Calculated properties

Calculations on La6PtGa2 (space group P-62m) with r²SCAN yield an atomic volume of 30 A^3/atom. With r²SCAN, we obtain for HfNiPdZn (space group F-43m) an atomic volume of 15 A^3/atom. Calculations on CsMnICl6 (space group C2) with r2SCAN+U+rVV10 yield an atomic volume of 31 A^3/atom. When Na2WO2F4 (Pbcn) is measured, the volume is 13.99 Å³/atom (diffraction). With r²SCAN, we obtain for Na2WO2F4 (space group Pbcn) an atomic volume of 14 A^3/atom. With r²SCAN, we obtain for Ca2PtSn (space group P21/m) an atomic volume of 27 A^3/atom. Calculations on LaCoSb (space group Cmcm) with r²SCAN yield an atomic volume of 25 A^3/atom. With r²SCAN, we obtain for AgCoSe2 (space group R3m) an atomic volume of 19 A^3/atom. With r²SCAN, we obtain for double perovskite LiSr2ReO6 (space group Fm-3m) an atomic volume of 12 A^3/atom.